C6H2Cl4 (P21/c): theory against experiment

Volume
- calculated, r2SCAN+rVV10: 15.1 Å³/atom
- calculated, rVV10: 15.5 Å³/atom
- calculated, LDA: 14.25 Å³/atom
- measured: 15.68 Å³/atom (90 K, diffraction)
- measured: 15.68 Å³/atom (173 K, diffraction)